First-principles data

We ran PET-MAD-S 1.6 (machine-learned potential) on ordered AlSb0.75As0.25 [P-43m, #215] and found that its energy of formation is -0.33 eV/atom.

We ran DFT (PBEsol) on TaW3Si8 [P2/m, #10] and found that its energy of formation is -0.45 eV/atom.

When WSSe [P-3m1, #164] is calculated with r2SCAN+rVV10, the computed smallest direct gap is 1.833 eV. Experiment gives WSSe (alloy, P63/mmc) an optical gap of 1.77 eV (1 layer, micro-photoluminescence peak).

We ran DFT-LDA on Y4Al4Ge3Si [Amm2] (+1% biaxial strain in the (001) plane) and found that its volume is 19.3 Å³/atom.

We ran PET-MAD-S 1.6 (machine-learned potential) on ordered W0.25Mo0.75 [R-3m, #166] (uniaxial strain ε = -1.2% along [1-100]) and found that its volume is 15.8 Å³/atom.

When ordered Ga0.5Al0.5Bi [P-4m2, #115] (uniaxial strain ε = +2% along [001]) is calculated with PET-OMat-S+D3(BJ) (machine-learned potential) (remark: without LO-TO splitting), the top optical phonon is 292 cm-1.

When Sn2TiS3Se3 [P3m1, #156] is calculated with r2SCAN+D3(BJ) (remark: doubtful: the gap is so narrow that the bands may be crossed or inverted), the computed smallest direct gap is 0.395 eV.

When Ni3CoTi2Si6 [Amm2, #38] (uniaxial strain ε = +1% along [001]) is calculated with MACE-MPA-0 (machine-learned potential) (remark: doubtful: it relaxed to a cell whose proportions differ from the given one's by over 8%), the energy relative to the unstrained cell is 0.529 meV/atom and the uniaxial stress, positive in tension is 1.272 GPa.

When GaAlN2 [Pm] is calculated with DFT (PBE) (remark: doubtful), the hole mass (harmonic mean over directions) is 0.842 m_e.

We ran DFT (PBEsol) on Na3As-type trilithium phosphide (ε_biax = +2% in the (0001) plane) and found that its lowest optical phonon at the zone centre (negative if imaginary) is 122.1 cm⁻¹.

When 2H-ScCuO2 [P63/mmc] (+1.2% biaxial strain in the (10-10) plane) is calculated with DFT (PBEsol), the volume is 12.7 Å³/atom. Measurements on unstrained ScCuO2 (P63/mmc) find a volume of 12.77 Å³/atom (50 K, diffraction).

We ran DFT (PBEsol) on ordered InP0.25As0.75 [R3m, #160] (under an applied pressure of 2 GPa) and found that its change in volume is -3.135 %.

We ran r2SCAN+rVV10 on WPbS2Se2 [P2/m, #10] (uniaxial strain ε = +1.6% along [001]) (remark: doubtful) and found that its density of states within about 0.2 eV of the Fermi level is 0.288 states/eV per atom.

When CuAgCl2 [P3m1, #156] (ε_biax = -2.4% in the (0001) plane) is calculated with PET-OMat-S (machine-learned potential), the energy relative to the unstrained cell is 2.996 meV/atom and the mean in-plane stress, positive in tension is -0.860 GPa.

When K2GeBr6 [P21/c, #14] is calculated with LAK, the computed smallest direct gap is 1.610 eV.

We ran DFT (PBE) on ScNbO4 [P-4m2] (at 8 GPa) and found that its change in volume is -4.376 %.

We ran DFT (PBEsol) on ordered Hf0.5Ti0.5NbO4 [Pm, #6] (uniaxial strain ε = -2.4% along [100]) and found that its computed band gap is 0.00 eV.

When Co3Ti3GeSi2 [P-6, #174] is calculated with revTPSS, the computed band gap is 0.00 eV.

When Zn2MgO3 [Cmc21, #36] (ε_biax = -3% in the (001) plane) is calculated with DFT (PBE), the volume is 11.9 Å³/atom.

When SrBaHf2O6 [P4/mmm] (-0.8% biaxial strain in the (110) plane) is calculated with DFT (PBE) (remark: without LO-TO splitting), the top optical phonon is 778 cm-1.

We ran PW91 on PbTi2HfO6 [R32] and found that its computed band gap is 0.00 eV.

We ran DFT (PBEsol) on Ga5C3N [P63mc] and found that its energy of formation is 0.28 eV/atom.

When ordered Ge0.1875Si0.8125 [Pm, #6] is calculated with DFT (PBE), the mean electron mass is 0.27 m_e.

We ran DFT (PBEsol) on Pt2NI [P-4m2] and found that its lattice constant a is 3.346 Å, its density is 12.05 g/cm³ and its mean distance to the nearest neighbour is 2.210 Å.

We ran DFT (PBEsol) on CuRh [Pm-3m, #221] and found that its energy of formation is 0.18 eV/atom.

We ran DFT (PBE) on ordered Hf0.25Zr0.75O2 [Pmm2, #25] and found that its computed band gap is 4.30 eV.

We ran DFT (PBEsol) on PdAg2O2 [Immm, #71] and found that its lattice constant a is 2.985 Å, its lattice constant b is 4.499 Å, its lattice constant c is 9.935 Å, its density is 8.816 g/cm³, its mean distance to the nearest neighbour is 2.126 Å and its shortest distance from Ag to its first shell of neighbours is 2.250 Å. When it is measured, a = 3.008 Å (X-ray powder diffraction, on the paper's own axes).

When CuTa [C2/m, #12] (ε_biax = -1% in the (010) plane) is calculated with DFT (PBE), the density of states within about 0.2 eV of the Fermi level is 0.734 states/eV per atom, the energy relative to the unstrained cell is 2.110 meV/atom and the mean in-plane stress, positive in tension is -2.166 GPa.

We ran DFT (PBE) on MnSn2 (manganese distannide) [Fddd, #70] (remark: not the ground state) and found that its net moment is 0.75 μB/atom.

When ordered Sn0.1Ge0.1Si0.8C [Pm, #6] (under +1.8% shear between [001] and [010]) is calculated with GLLB-SC, the hole mass (harmonic mean over directions) is 0.623 m_e.

When Ni7PdSi8 [Pm, #6] (ε_biax = +1% in the (010) plane) is calculated with DFT (PBE), the longest distance from Si to its first shell of neighbours is 2.778 Å and the strain normal to the (010) plane is -1.712 %.

We ran DFT (PBE) on ordered MnSi0.25Ge0.75 [R3, #146] (ε_biax = -3% in the (11-20) plane) (remark: doubtful: the run may have ended in a false, metastable or unconverged electronic or spin state) and found that its density of states within about 0.2 eV of the Fermi level is 0.785 states/eV per atom, its spin polarisation near the Fermi level is -28.39 %, its largest spin moment on one atom is 1.194 μB, its energy relative to the unstrained cell is 21.82 meV/atom and its mean in-plane stress, positive in tension is -7.760 GPa.